How well do first-principles methods describe RbBS2 (R-3c)?

Volume: lab: 26.48 Å³/atom (diffraction) | calculated: PBEsol 26.82 Å³/atom; the RPA on the volume (on r2SCAN's orbitals) 26.48 Å³/atom; r2SCAN+rVV10 26.49 Å³/atom; HSE06 28.34 Å³/atom; r2SCAN 27.56 Å³/atom; PET-OMAD-S (machine-learned potential) 26.8 Å³/atom
Lattice constant a: lab: 15.813 Å (diffraction) | calculated: HSE06 16.04 Å
Lattice constant c: lab: 8.804 Å (diffraction) | calculated: HSE06 9.16 Å